K3Cl2I (P-3m1, trigonal) | HLE16 | ε∞ (isotropic average): 2.074 | static refractive index n(0) averaged over directions: 1.440 | refractive index difference ne − no: -0.008
Na3LiS4 (C222, orthorhombic) | GGA-PBEsol | ε∞ (isotropic average): 3.385 | static refractive index n(0) averaged over directions: 1.840
Ge4SnSiN8 (R3m, rhombohedral) | GGA-PBEsol | ε∞ (isotropic average): 6.802 | static refractive index n(0) averaged over directions: 2.608
InAl4P4As (R3m) | HLE16 | ε∞ (isotropic average): 7.144 | static refractive index n(0) averaged over directions: 2.673 | refractive index difference ne − no: 0.013
Li2PbGeS3Se (Cm, monoclinic) | EV93 | ε∞ (isotropic average): 7.035 | static refractive index n(0) averaged over directions: 2.652
wolframite-type MgMoO4 (P2/c) | LDA | ε∞ (isotropic average): 4.709 | static refractive index n(0) averaged over directions: 2.170; vs measured: MgMoO4 (C2/m): refractive index 1.82 (powder, at 589 nm, least principal value, grain immersion in white light)
BeZnS2 (Pmn21, orthorhombic) | GGA-PBEsol | ε∞ (isotropic average): 5.752 | static refractive index n(0) averaged over directions: 2.398
CdSbO3 (R3, rhombohedral) | GGA-PBEsol | ε∞ (isotropic average): 6.188 | static refractive index n(0) averaged over directions: 2.487
CaZnGe2N4 (I-4) | GGA-PBEsol | ε∞ (isotropic average): 6.119 | static refractive index n(0) averaged over directions: 2.474
Rb2KCu3As2 (R-3m) | GGA-PBEsol | ε∞ (isotropic average): 7.410 | static refractive index n(0) averaged over directions: 2.722
NaLi5O6 (R32, rhombohedral) | GGA-PBEsol | ε∞ (isotropic average): 2.902 | static refractive index n(0) averaged over directions: 1.704
CuBi3O6 (P2/m, monoclinic) | GGA-PBEsol (remark: doubtful) | ε∞ (isotropic average): 10.36 | static refractive index n(0) averaged over directions: 3.218
HfSnGe2O8 (Cmmm, orthorhombic) | LDA | ε∞ (isotropic average): 4.482 | static refractive index n(0) averaged over directions: 2.117
Mg4Zn4SeTe7 (Pmm2, orthorhombic) | GGA-PBEsol (remark: doubtful) | ε∞ (isotropic average): 7.090 | static refractive index n(0) averaged over directions: 2.663
Rb2CaZn2SeS3 (Cm, monoclinic) | GGA-PBEsol | ε∞ (isotropic average): 4.734 | static refractive index n(0) averaged over directions: 2.176
Y3ScAl4O12 (Pm, monoclinic) | GGA-PBEsol | ε∞ (isotropic average): 4.234 | static refractive index n(0) averaged over directions: 2.058
MgN6 (Fddd, orthorhombic) | HLE16 | ε∞ (isotropic average): 2.090 | static refractive index n(0) averaged over directions: 1.446
Rb3RhCl5F (Cm, monoclinic) | GGA-PBEsol | ε∞ (isotropic average): 2.574 | static refractive index n(0) averaged over directions: 1.604
PbSbO2I (Cmcm) | GGA-PBEsol | ε∞ (isotropic average): 7.267 | static refractive index n(0) averaged over directions: 2.696
RbNbCl6 (R-3m, rhombohedral) | GGA-PBEsol | ε∞ (isotropic average): 3.554 | static refractive index n(0) averaged over directions: 1.885
Sr2CaBN3 (P4/mmm, tetragonal) | LDA (remark: doubtful) | ε∞ (isotropic average): 5.744 | static refractive index n(0) averaged over directions: 2.397
Ca3PBrCl2 (P4/mmm, tetragonal) | GGA-PBEsol | ε∞ (isotropic average): 4.844 | static refractive index n(0) averaged over directions: 2.201
La2Ga2Te2SeS (Pm, monoclinic) | EV93 | ε∞ (isotropic average): 12.82 | static refractive index n(0) averaged over directions: 3.581
Zn2Si2PSb3 (C2, monoclinic) | GGA-PBEsol (remark: doubtful) | ε∞ (isotropic average): 16.24 | static refractive index n(0) averaged over directions: 4.030